Calculated properties

Bi$_2$Te$_2$Se (space group R$\bar{3}$m), -1.5% (0001) biaxial strain by DFT (LDA) (remark: without LO-TO splitting) => top zone-centre optical mode 157 1/cm [experimental value: Bi2Te2Se (R-3m): highest zone-centre phonon = 155 cm⁻¹ (at 10 K, by Raman scattering, on a single crystal)]
SnC (space group P6$_3$mc) by DFT-PBEsol (remark: without LO-TO splitting) => top zone-centre optical mode 646 1/cm
TiAl3-type Pd$_3$In, I4/mmm starting geometry (form 2) by DFT (LDA) => density of electronic states g(E) within roughly 0.2 eV on either side of the Fermi level 0.419 states/eV per atom, average Fermi velocity 6.283 10⁵ m/s
SnSi$_4$C$_5$ (space group P3m1), +3% uniaxial strain parallel to [1$\bar{1}$00] by DFT-PBEsol => average strain perpendicular to the loading direction -0.454 %
GaAs, +1% (001) biaxial strain by SevenNet-0 (machine-learned potential) => volume 24 A^3/atom [experimental value: unstrained GaAs (F-43m): volume = 22.59 Å³/atom (diffraction)]
PbTi2NbO6 (space group P4/mmm) by DFT (r2SCAN) => magnetic moment per atom 0.3 Bohr magnetons per atom
YScAlN$_3$ (space group Imm2), +1.2% (001) biaxial strain by DFT (r2SCAN) => theoretical E$_g$ 1.0 eV
PdIn (space group R-3m) by r²SCAN+rVV10 => density of electronic states g(E) within roughly 0.2 eV on either side of the Fermi level 0.378 states/eV per atom, average Fermi velocity 8.713 10⁵ m/s
CsCu$_2$I$_3$ (space group Cmcm), +2.25% (010) biaxial strain by DFT (r2SCAN) => directional harmonic mean hole mass ⟨1/m$_h$*⟩⁻¹ 1.640 m₀
Zn$_4$Te$_3$S (space group P$\bar{4}$3m) by PBE+D3(BJ) => volume 26 A^3/atom
In3AlSe4 (space group I-42m) by DFT (LDA) => theoretical E$_g$ 0.0 eV
In$_3$O$_4$ (space group Fd$\bar{3}$m) by DFT-PBE => density of electronic states g(E) within roughly 0.4 eV on either side of the Fermi level 0.187 states/eV per atom
Pb$_3$Cd$_3$S$_2$Se$_4$ (space group P4mm), ε$_{biax}$ = +1.6% in the (110) plane, all other strains zero by DFT-PBE => energy difference ΔE with respect to the unstrained lattice 4.328 meV atom⁻¹, average in-plane stress (tensile positive) 1.677 GPa
TiN by DFT-PBE => heat of formation -1.8 eV per atom [experimental value: formation enthalpy = -338 kJ/mol, or -1.75 eV/atom (cubic, 298 K)]
Al$_4$PAs$_2$Sb (space group Pm) by GFN1-xTB (tight binding) => volume 22 A^3/atom
TaTiGe$_2$Si$_2$ (space group F222) by DFT-PBE => K$_0$ 144 GPa
Ce$_2$CoZrO$_6$ (space group Fm$\bar{3}$m) by hybrid DFT (HSE06) => theoretical E$_g$ 0.0 eV
cubic TiC, P = 2 GPa by MEAM (force field) => volume 11 A^3/atom [experimental value: TiC (Fm-3m) at ambient pressure: volume = 10.13 Å³/atom (diffraction)]
2H-SiC (space group P6$_3$mc), strained +1.12% in shear between [0001] and [1$\bar{1}$00] by GW (G₀W₀@PBE) => theoretical minimum direct band gap 4.995 eV [experimental value: unstrained SiC (3C, F-43m): smallest direct gap = 6.0 eV (298 K)]
Al$_5$NP$_4$ (space group Imm2), +0.8% uniaxial strain parallel to [010] by PET-OMAD-S (machine-learned potential) => energy difference ΔE with respect to the unstrained lattice 0.538 meV atom⁻¹, σ (uniaxial, tension positive) 1.100 GPa
TaVS$_5$ (space group I4mm), P = 4 GPa by DFT-PBE => density of electronic states g(E) within roughly 0.2 eV on either side of the Fermi level 0.539 states/eV per atom
Hf$_3$V$_2$N$_5$ (space group Immm), lattice parameters set to Ti$_3$V$_2$N$_5$ values by DFT (r2SCAN) => theoretical E$_g$ 0.0 eV
cubic K$_3$Bi by LDA (VWN) => theoretical minimum direct band gap 0.159 eV
TiPtSi$_2$ (space group Pmmm), -1.2% uniaxial strain parallel to [010] by PET-OMat-S (machine-learned potential) => volume 14 A^3/atom
LaYO$_3$ (space group P3m1), -0.75% uniaxial strain parallel to [0001] by DFT-PBEsol (remark: doubtful) => directional harmonic mean hole mass ⟨1/m$_h$*⟩⁻¹ 1.128 m₀
Fe$_2$CoPd (space group P$\bar{6}$m2) by DFT-PBEsol => mass density 9.533 g/cm³, avg. NN distance r$_{NN}$ 2.493 Å, cell length a 2.596 Å, cell parameter along the c axis 8.270 Å, average of the 12 shortest interatomic distances from the Pd site 2.623 Å
Ag$_2$CuPb (space group Pmn2$_1$) by DFT (r2SCAN) (remark: doubtful) => b lattice parameter 5.413 Å
BaSnN$_3$ (space group Pm$\bar{3}$m) by vdW-DF2 (remark: doubtful: it includes the strain energy of another functional's geometry) => heat of formation 0.4 eV per atom
SnGeSiO$_6$ (space group P2) by DFT-PBE => m$_e$* 0.49 m₀
Al$_4$Se$_3$S (space group P3m1) by PET-OMAD-S+D3(BJ) (machine-learned potential) => second-order elastic constant C$_{44}$ 3.50 GPa, Hill-averaged Poisson ratio 0.348
NbZr3O8 (space group I4/mmm) by MACE-MPA-0 (machine-learned potential) => Voigt–Reuss–Hill shear modulus 89.36 GPa, isotropic Young's modulus in the Voigt–Reuss–Hill (VRH) scheme 238.2 GPa, second-order elastic constant C$_{11}$ 519.3 GPa, second-order elastic constant C$_{12}$ 96.87 GPa, second-order elastic constant C$_{13}$ 95.85 GPa, second-order elastic constant C$_{33}$ 520.8 GPa
GeSi$_3$O$_8$ (space group Pmm2) by DFT-PBEsol => heat of formation -2.5 eV per atom